Calculated properties

r²SCAN gives hexagonal SmCo3B2 in P6/mmm (remark: doubtful) a volume per atom of 10.9 Å³ per atom. When SmCo3B2 (P6/mmm) is measured, the volume is 11.29 Å³/atom (diffraction). SevenNet-0 (machine-learned potential) gives AlPO4 in P21 an E_form of -2.70 eV/atom. Experimentally, AlPO4 (hexagonal, P3121) has a formation enthalpy of -1734 kJ/mol, or -2.995 eV/atom (298.15 K). GGA-PBEsol gives rocksalt SnTe in Fm-3m (-0.8% strain applied along the [001] axis) a volume per atom of 30.9 Å³ per atom. Measurements on unstrained SnTe (Fm-3m) find a volume of 31.11 Å³/atom (diffraction). HSE gives monoclinic AuTlCl4 in C2/m (in the AuTlBr4 lattice) (remark: doubtful) a hole effective mass (harmonic mean over directions) of 2.002 m0.